First-principles data

DFT-HSE06 predicts that InLa2NaTe4 [P2/m, no. 10] has a lowest zone-center optical phonon frequency (negative if imaginary) of 39.32 cm⁻¹. DFT-PBEsol predicts that AlInN2 [P-4m2, no. 115] has a V/N of 12.7 Å3/atom. In experiments on AgSbS2 (miargyrite, monoclinic, Cc), the band gap is 1.72 eV (powder, diffuse reflectance spectroscopy). DSH predicts that AgSbS2 (silver antimony sulfide) [Pnma, no. 62] has a theoretical minimum direct band gap of 2.175 eV. DFT-PBEsol gives Ga3Al5As8 [P3m1] a V/N of 22.8 Å3/atom. PET-OMat-S (machine-learned potential) gives SrPbSeO6 [P312] a V/N of 14.9 Å3/atom. SevenNet-l3i5 (machine-learned potential) gives Ag2O6PTa [P-1, no. 2] a heat of formation of -1.81 eV per atom. r2SCAN+rVV10 gives Li2GeF6 [P-31m] a theoretical minimum direct band gap of 7.433 eV. PET-OMAD-S (machine-learned potential) gives In5P4Sb [Cm] a θ_D^el of 257.0 K. AM05 gives As2LaMg2 [P-3m1, no. 164] a DOS within ~0.2 eV of E_F of 0.379 states/eV per atom. DFT-PBEsol predicts that ScZn2 [P6/mmm, no. 191] (-3% biaxial strain in the (0001) plane) has a theoretical E_g of 0.00 eV. In experiments on MoB (Cmcm), a = 3.142, b = 8.496, c = 3.072 Å (on the paper's own axes). In experiments on unstrained MoB (β, Cmcm), the density is 8.4 g/cm³. DFT-r2SCAN gives β-molybdenum monoboride [Cmcm, no. 63] (+2.4% biaxial strain in the (100) plane) a unit-cell parameter a of 3.098 Å, a b of 8.700 Å, a lattice constant c of 3.157 Å, a density ρ of 8.336 g/cc, an average nearest-neighbor distance ⟨d_NN⟩ of 2.107 Å and a shortest Mo–neighbor distance in the first coordination shell of 2.332 Å. PET-MAD-S 1.6 (machine-learned potential) gives F6TlV [R-3m, no. 166] a V/N of 15.3 Å3/atom. PBEsol+D3 predicts that Au2BaSe4Si [I222, no. 23] has an electron band mass of 0.26 m_0. TASK gives LiZnAsO4 [I-4] an electron band mass of 0.56 m_0. DFT-PBEsol gives HgTa3 [Pm-3n, no. 223] a unit-cell parameter a of 5.233 Å, a density ρ of 17.23 g/cc and an average nearest-neighbor distance ⟨d_NN⟩ of 2.694 Å. MS-B86bl gives AsIn3P2 [P-3m1, no. 164] (-0.5% uniaxial strain along [0001]) a DOS within ~0.2 eV of E_F of 0.455 states/eV per atom.